Calculated properties

crystal; space group; functional; mean atomic volume [A^3/atom]; observed
B11 TiAg; P4/nmm; DFT-PBEsol; 16.6; TiAg (P4/mmm): volume = 17.17 Å³/atom (diffraction)
Au; Fm-3m, No. 225; EAM (force field); 17.0; volume = 16.88 Å³/atom (293 K, diffraction)